Calculated properties

crystal & symmetry & system & theory & remark & result & experimental value \\
\hline
AgCrS2 & R-3m & on the lattice of AuCrS2 & PBE & doubtful & directionally averaged hole effective mass (harmonic mean) 2.282 m_e & - \\
SrCaO2 & P-6m2 & +1% uniaxial strain along [1-100] & PBE+D3 & doubtful & CBM effective mass 0.73 m_e & - \\
Hf2VN3 & P2_1/m & - & PBEsol & - & ΔH_f -1.68 eV/atom & - \\
ordered AlP0.5As0.5 & R3m & uniaxial ε_[11-20] = +1.5%, ε_⊥ = 0 & mBJ & - & theoretical direct band gap 2.700 eV & - \\
Rb2KAsF6 & Fm-3m & - & MACE-MPA-0 (machine-learned potential) & - & volume 20.0 Å³ per atom & - \\
strontium stannate & P4/mbm & - & PBE & - & volume 13.8 Å³ per atom & SrSnO3 (Pnma): volume = 13.07 Å³/atom (diffraction) \\
hafnium tetrachloride & P2/c & - & HSE03 & - & theoretical direct band gap 4.993 eV & - \\
RhCu & P-6m2 & - & r2SCAN & - & total magnetic moment per atom 0.35 μB per atom & - \\
ZrSnO4 & Cmmm & -3% biaxial (010) strain at constant perpendicular cell length & rigid-ion Morse (force field) & without LO-TO splitting & highest Γ-point phonon frequency 992 cm^-1 & - \\
InBSb2 & P3m1 & - & MACE-MPA-0 (machine-learned potential) & without LO-TO splitting & highest Γ-point phonon frequency 496 cm^-1 & - \\
h-boron nitride & P6_3/mmc & uniaxial strain ε = +0.75% along [0001] & rev-vdW-DF2 & - & lowest zone-centre optic mode frequency (negative when imaginary) 33.88 cm^-1 & - \\
Ga2InBAs4 & Pm & - & PET-OMAD-S (machine-learned potential) & without LO-TO splitting & highest Γ-point phonon frequency 580 cm^-1 & - \\
sodium ferrate & Cmcm & -1.6% biaxial strain parallel to (001) & r2SCAN & - & total magnetic moment per atom 0.29 μB per atom & - \\
HfZrN2 & P-6m2 & +2.4% biaxial strain in the (0001) plane & PBE & - & (0001) out-of-plane strain -0.936 % & - \\
Ir2CrO6 & P4_2/mnm & - & r2SCAN & - & largest single-site spin moment (m_max) 2.680 μ_B & - \\
HfTiO4 & Cm & +3% biaxial strain in the (010) plane & PBE & doubtful & directionally averaged hole effective mass (harmonic mean) 4.118 m_e & - \\